Li2TiN2 (space group P-3m1) was studied in HSE12s, where its calculated smallest direct gap equals 2.865 eV.
Zn$_6$Se$_5$Te (space group P31m) was studied in Stillinger-Weber (force field), where its shear modulus (Hill average) equals 31.60 GPa, its Young's modulus (Hill average) equals 82.32 GPa, its elastic constant C11 equals 114.0 GPa, its elastic constant C12 equals 49.95 GPa, its elastic constant C13 equals 44.85 GPa and its elastic constant C33 equals 118.1 GPa.
Within DFT-r2SCAN, a substitutional niobium impurity at the tungsten site (NbW) in WY$_2$O$_6$ (space group P4$_2$/mnm) (1 in every 4 substituted) (remark: doubtful: the moment doesn't fit the electron count, so bands are partly filled on this k-mesh) is found to have a net spin moment of the cell of 0.880 μB and a largest spin moment on one atom of 0.139 μB.
Experimentally, InP0.4As0.6 (alloy, F-43m) has a band gap of 0.79 eV (film, 77 K, photoluminescence). Within DFT-HSE06, a substitutional nitrogen impurity at the phosphorus site (NP) in ordered InP$_{0.4}$As$_{0.6}$ (space group C2) (1 in every 6 substituted) is found to have a calculated widest gap near the Fermi level of 0.510 eV and a calculated gap between filled and empty levels of 0.510 eV.
Within DFT-PBEsol, Al$_8$NiCoRh$_6$ (space group I4/mmm) (remark: doubtful) is found to have a refractive index at 589 nm of 2.821.
Within HSE03, Ru$_2$YCP (space group Cmcm) is found to have a calculated band gap of 0.00 eV.
Within DFT-PBEsol, Os4Si3Ge (space group R3) is found to have a volume of 13.7 Å³/atom.
A neutral arsenic vacancy (VAs) in La$_4$GeAsS$_2$ (space group P2/m) (32-atom simulation cell) was studied in r2SCAN+SOC, where its density of states within about 0.4 eV of the Fermi level equals 0.385 states/eV per atom.
A substitutional cadmium impurity at the aluminum site (CdAl) (site 3 of 3) in Al$_5$Co$_6$Fe (space group C2/m) (1 in every 15 substituted) was studied in DFT-PBEsol, where its density of states within about 0.4 eV of the Fermi level equals 0.526 states/eV per atom, its spin polarisation near the Fermi level equals 10.86 %, its net spin moment of the cell equals 15.14 μB and its largest spin moment on one atom equals 2.733 μB.
MgLiKO$_2$ (space group C2/m) was studied in DFT-PBEsol, where its shear modulus (Hill average) equals 30.22 GPa, its Young's modulus (Hill average) equals 77.42 GPa, its Poisson's ratio (Hill average) equals 0.281, its longitudinal speed of sound in a polycrystal equals 6.139 km/s and its transverse speed of sound in a polycrystal equals 3.387 km/s.
The (010) surface of Cs2Li3I5 (space group C2/m) (9.3 Å film) was studied in DFT (LDA), where its calculated band gap equals 3.80 eV.
PbGe$_3$Sn$_8$S$_8$Te$_2$Se$_2$ (space group Cm) was studied in DFT-r2SCAN, where its mean electron mass equals 0.51 m_e.